First-principles data

An O atom (bonded to 2 Ga and 2 Zn at 1.87 to 2.08 Å) in amorphous In-Ga-Zn oxide (In:Ga:Zn = 1:1:4) (defect-free, quenched sample 4) was studied in HSE06 on r²SCAN geometries (remark: such values missed their lab check; a learned potential made the glass), where its quadrupole coupling C_Q of ¹⁷O equals -2.72 MHz. Within r²SCAN + Landauer transport, the symmetrical Σ = 9 [1-10] (221) tilt boundary in f.c.c. Ag (remark: this method missed its lab check) is found to have a specific resistance of 0.249 fΩ m², a mean electron reflection probability of 18.0 % and a Landauer conductance per area of 0.7234 ×10¹⁵ S/m². One H2 molecule in methylated silica glass (SiCOH) with three Si atoms for every two methyl groups (simulation cell Si27C18O45H54) (lowest-energy site in one cell, centered 2.75 Å from the nearest atom of the pristine glass, shortest H–H contact 2.59 Å) was studied in PBE0-D3(BJ) on r²SCAN+rVV10 geometries (remark: not checked against measurements; the glass is a bond-switching model), where its solution energy (from the free gas, negative if bound) equals -0.11 eV. an isolated pair of neutral Mn and Rb atoms (lowest electronic state found, classical scattering by the repulsive part of the potential, by centre-of-mass energy) was studied in scalar-relativistic MP2 (remark: not checked against measurements; less sure, as one determinant describes the pair poorly), where its momentum-transfer cross section (at 100 eV) equals 3.86 Å², its momentum-transfer cross section (at 300 eV) equals 2.40 Å², its momentum-transfer cross section (at 1000 eV) equals 1.30 Å² and its momentum-transfer cross section (at 3000 eV) equals 0.651 Å². the Langmuir–Hinshelwood step SiH4* + F* → SiH3* + HF* on the (110) surface of Mo precovered with 10.7 F per nm² (supercell area of 1.12 nm²) was studied in harmonic transition-state theory on r²SCAN+rVV10//rev-vdW-DF2 (remark: the same calculation in rev-vdW-DF2 missed its lab check on clean surfaces' barriers; an adsorbed state may be short-lived; the layer rearranges into a higher form than its reference, and a lower one may exist; the layer has a lower arrangement that the search missed; the barrier may be too high, as the path starts above the reactants' lowest state; only an estimate, as no saddle converged), where its log10 of the backward rate constant in s⁻¹ (300 °C, per site at unit coverages) equals -1.7. F migration by the interstitial mechanism in TiSi2 [Cmcm] was studied in RPBE on rescaled r²SCAN geometries (remark: not checked against measurements), where its migration barrier for diffusion within the (010) plane (without zero-point energy) equals 0.38 eV and its migration barrier for diffusion within the (010) plane (with zero-point energy from r2SCAN) equals 0.36 eV. Within r²SCAN + transition-state theory, interstitial H in amorphous In-Ga-Zn oxide (In:Ga:Zn = 1:3:2) (mean over sites) (remark: a learned potential made the glass; not checked against measurements) is found to have a log10 of the lowest-barrier hop's rate per second (charge +1, the proton moves to another O, at 100 °C) of 4.9, a log10 of the lowest-barrier hop's rate per second (charge +1, the proton moves to another O, at 250 °C) of 7.2 and a log10 of the lowest-barrier hop's rate per second (charge +1, the proton moves to another O, at 400 °C) of 8.4. Within B2GP-PLYP-D3(BJ)//ωB97X-D3(BJ), the gas-phase dissociative electron attachment e⁻ + Nb(O)Me3 → Nb(O)Me2 + CH3⁻ (remark: not checked against measurements) is found to have a thermochemical threshold energy at 0 K of 3.14 eV. Within B2GP-PLYP-D3(BJ)//ωB97X-D3(BJ), the gas-phase ion-pair formation e⁻ + AsMe2(NHMe) → AsMe(NHMe)⁺ + CH3⁻ + e⁻ (remark: not checked against measurements) is found to have a thermochemical threshold energy at 0 K of 9.07 eV. the gas-phase reaction SnCl2(thf) → SnCl2 + THF (thf: tetrahydrofuran) was studied in a collision-limit estimate on PBE0-D3(BJ) (remark: not checked against measurements), where its log10 of an upper bound on the high-pressure rate constant in s⁻¹ (200 °C) equals 9.7, its log10 of an upper bound on the high-pressure rate constant in s⁻¹ (300 °C) equals 11.2 and its log10 of an upper bound on the high-pressure rate constant in s⁻¹ (400 °C) equals 12.3. the gas-phase dissociative ionization e⁻ + MgCl(NH2) → MgCl + NH2⁺ + 2 e⁻ was studied in CCSD(T)//ωB97X-D3(BJ) (remark: not checked against measurements), where its thermochemical threshold energy at 0 K equals 14.71 eV. A sulfur substitutional on fluorine (S_{F}) in CaF2 (calcium fluoride) [Fm-3m] was studied in r²SCAN with HSE06 band edges (remark: a charge may not be stable; the host's gap may be too narrow; this method missed its lab check), where its transition level above valence band (+2/+1) equals 2.61 eV and its transition level below conduction band (+2/+1) equals 6.84 eV. The reaction SiHCl3(g) → SiHCl2* + Cl* (dissociative adsorption) at two neighbouring atoms of a step's edge (bare C and bare C) on stepped 4H-SiC(0001) surface with bilayer steps, H-terminated except at the reaction site (2.62 nm² supercell) was studied in HSE06-D3(BJ)//r²SCAN+rVV10 (remark: not checked against measurements), where its reaction energy (from the separated reactants to the product) equals -1.94 eV. Within DFT-LDA, wurtzite Al0.75Sc0.25N with Si on 4.17% of the cation sites and C on 4.17% of the anion sites (stress-free, one quasi-random Al34Sc12Si2C2N46 cell) (remark: not checked against measurements) is found to have a lattice constant a of 3.205 Å and a lattice constant c of 4.929 Å. Al(N(CH3)2)(acac) adsorbed on Al/Co-terminated CoAl(110) (acac: acetylacetonate) was studied in rev-vdW-DF2 (remark: this method missed its lab check), where its formation energy (against Al(s), CH4(g), H2O(g), NH3(g) and H2(g)) equals 2.84 eV. A (011) slab of IrSi (iridium monosilicide) [Pnma] (outer planes as cut: Ir2/Ir2/Si2/Si2 at depths of 0.0/0.3/1.1/2.1 Å, axes: 5.6 × 3.3 × 6.3 Å) was studied in rev-vdW-DF2 (remark: not checked against measurements), where its work function equals 5.33 eV. When IrSi (Pnma) is measured, the work function is 5.08 eV (photoemission in UHV). Within r²SCAN+rVV10, La–Ge co-doped polar o-phase Hf0.5Zr0.5O2 (Pca2_1) with La on 12.5% and Ge on 6.25% of cation sites, compensated by vacancies on 3.12% of O sites (no applied stress, one SQS realization with cell contents Hf13Zr13La4Ge2O62) (remark: not checked against measurements) is found to have a lattice constant a of 5.276 Å, a lattice constant b of 5.132 Å and a lattice constant c of 5.152 Å. Within DFT (r2SCAN), Mn at the Σ7 (321)[-111] symmetric tilt grain boundary in fcc Rh (substituting for Rh, 1.23 solute atoms per nm²) is found to have a shortest Mn-Rh distance of 2.67 Å, a Bader charge of the Mn solute of 0.91 e, an expansion normal to the boundary, relative to the clean one of 0.00 Å and a magnetic moment of the Mn solute of 3.73 μB. the gas-phase dissociative electron attachment e⁻ + tBuNH2 → CH3C(CH2)(CH3)NH2 + H⁻ (parent molecule: tert-butylamine) was studied in B2GP-PLYP-D3(BJ)//ωB97X-D3(BJ) (remark: not checked against measurements), where its thermochemical threshold energy at 0 K equals 3.72 eV. Within r²SCAN on r²SCAN+rVV10 geometries, a C atom (in a molecule with no bond to the surface; bonded to 3 H and O) of intact adsorbed Hf(MeCp)2Me(OMe) on amorphous SiO2 with 4.1 OH groups/nm² (adsorbed at a surface density of 0.69 × 10¹⁴ per cm²) (remark: one small patch, and a learned potential made the glass; the surface is metastable, as it has a lower form) is found to have a Bader charge of C (ground state) of 0.49 e, a Bader charge of C (with the core hole, counting its charge) of -0.57 e and an adsorbate's gain of Bader electrons with the core hole (which overstates the charge transfer) of 0.06. the gas-phase ligand-exchange TS for IrF6 + SiCl4 → IrClF5 + SiCl3F (quartet path, step 1 of 2) was studied in ωB97X-D3(BJ), where its Ir-F distance (bond that the reaction breaks) equals 1.95 Å, its Ir-F Mayer bond order (bond that the reaction breaks) equals 0.54, its Si-Cl distance (bond that the reaction breaks) equals 2.12 Å, its Si-Cl Mayer bond order (bond that the reaction breaks) equals 0.92, its Ir-Cl distance (bond that the reaction forms) equals 3.50 Å and its Ir-Cl Mayer bond order (bond that the reaction forms) equals 0.11. An O atom (bonded to 4 In; 3.50 Å from the defect) at interstitial H (charge -1; as a hydroxyl; nearest metals Zn at 2.4 Å, Ga at 2.5 Å, In at 2.7 Å, In at 2.7 Å and In at 2.7 Å) in In-Ga-Zn oxide (amorphous, 2:1:3 metal atomic ratio) was studied in DFT (r2SCAN) (remark: not checked against measurements; a learned potential made the glass; metals trap two of the electrons, and in HSE06 such forms are almost never as stable as charge +1; includes a lasting rearrangement of the glass; without the cell's charged background, about 0.2 eV higher per unit of positive charge; with the core hole its sign may differ), where its initial-state O 1s binding-energy shift (relative to its element's mean in the defect-free film) equals 0.43 eV and its initial-state O 1s binding-energy shift (relative to the same atom without the defect) equals 0.36 eV. Within hybrid DFT (HSE06), La-doped wurtzite Al0.67Sc0.33N with La on 8.33% of cation sites (no applied stress, one SQS realization with cell contents Al28Sc16La4N48) (remark: the same calculation in r2SCAN+rVV10 missed its lab check) is found to have an electromechanical coupling kt² of 17.1 %. Germanium at an interstitial site (Ge_{i}) in Si (silicon) (total magnetization (μB): 1 for q = +1, 0 for q = 0, metastable minimum for q = 0) was studied in DFT (r2SCAN) (remark: one charge is never the lowest (negative U); one vibration describes it poorly; such values missed their lab check), where its Huang Rhys factor (charge +1, from the geometry of charge 0) equals 36, its effective phonon energy (charge +1, along the +1/0 configuration coordinate) equals 11 meV and its effective phonon energy (charge 0, along the +1/0 configuration coordinate) equals 9 meV. The reaction O-H* + (O)2Hf(NEtMe)2* → (O)3Hf(NEtMe)* + HNEtMe (later ligand exchange; following O-H* + Hf(NEtMe)4 → O-Hf(NEtMe)3* + HNEtMe and then O-H* + O-Hf(NEtMe)3* → (O)2Hf(NEtMe)2* + HNEtMe; the grafted Hf is bonded to two O and one OH of the surface) on hydroxylated α-Al2O3(0001), with 15.3 bridging OH per nm² (1.37 nm² cell) was studied in RPBE//r²SCAN+rVV10 (remark: not checked against measurements), where its reaction energy (to the separated products) equals -1.05 eV, its reaction energy (to the adsorbed products, before desorption) equals -0.94 eV and its desorption energy of the gaseous product equals -0.12 eV. full-Heusler Au2ScAl ((001)-oriented single crystal, current direction [110], completely diffuse boundary scattering at the surfaces) was studied in r²SCAN + a Boltzmann size-effect model (remark: not checked against measurements; its bulk resistivity comes from a calculation that missed its lab check; the phonons aren't converged; the lattice has imaginary phonons at 295 K in one or more functionals), where its thin-film resistivity at 295 K (5 nm thick) equals 50.0 μΩ cm, its thin-film resistivity at 295 K (10 nm thick) equals 46.0 μΩ cm and its thin-film resistivity at 295 K (20 nm thick) equals 44.2 μΩ cm. Dissolved Mn in NiSi [Pnma] (rich limits set by the pure elements or spontaneous vacancies, ignoring other compounds) was studied in optB86b-vdW on r²SCAN geometries (remark: not checked against measurements), where its equilibrium activation energy of diffusion as an interstitial, from its most stable site (Ni-rich) equals 3.20 eV and its equilibrium activation energy of diffusion as an interstitial, from its most stable site (Si-rich) equals 4.14 eV. Within ωB97M-V//ωB97X-D3(BJ), gaseous RhOBr (name: bromooxorhodium) (remark: not checked against measurements; spin-contaminated) is found to have a vertical ionization energy of 9.88 eV. Ti(NH2)F2* dissociation into TiF2* and NH2* on the N/Ti-terminated TiN(100) surface was studied in r²SCAN+rVV10//rev-vdW-DF2 (remark: the same calculation in rev-vdW-DF2 missed its lab check), where its activation barrier from the adsorbed reactant equals 1.40 eV. Within LAK + Boltzmann transport, Al-terminated θ-CuAl2(110) with 4.3 O atoms per nm², deposited at random and annealed (mean of 2 samples, cut with its top layer 1.35 Å above the next (Al) layer, termination variant 1, 163 Å² surface cell) (remark: the same calculation in r2SCAN missed its lab check on pure metals) is found to have a diffuseness 1 - p of electron scattering (share of drift momentum lost, 0 if specular) of 0.859, an added resistivity times thickness per surface of a thick film (averaged over current directions) of 11.54 μΩ cm nm, an added resistivity times thickness per surface of a thick film (current along [001]) of 10.59 μΩ cm nm and an added resistivity times thickness per surface of a thick film (current along [1-10]) of 12.49 μΩ cm nm. An O atom (bonded to 3 Ga and 1 Zn; 3.13 Å from the defect) at an O vacancy (charge +2; the missing O was bonded to 2 Ga and 1 Zn; nearest metals Zn at 2.2 Å, Ga at 2.3 Å, Ga at 2.6 Å, Zn at 3.3 Å and Zn at 3.5 Å) in In-Ga-Zn oxide (amorphous, 1:2:1 metal atomic ratio) was studied in HSE06 on r²SCAN geometries (remark: such values missed their lab check; a learned potential made the glass), where its quadrupole coupling C_Q of ¹⁷O equals 5.15 MHz. the GeH2(OH)-GeH3 + F⁻ reaction in water (Ge-Ge cleavage, Ge cluster model) (associative pathway, 3 additional explicit waters, etchant concentration 1 mol/L) was studied in r²SCAN-D4/SMD//B3LYP-D4 (remark: this method missed its lab check; no saddle was found, so a constrained structure stands in for it), where its Gibbs energy of the first transition state relative to the separated reactants (Ge-F forms, 25 °C) equals 101.1 kJ/mol.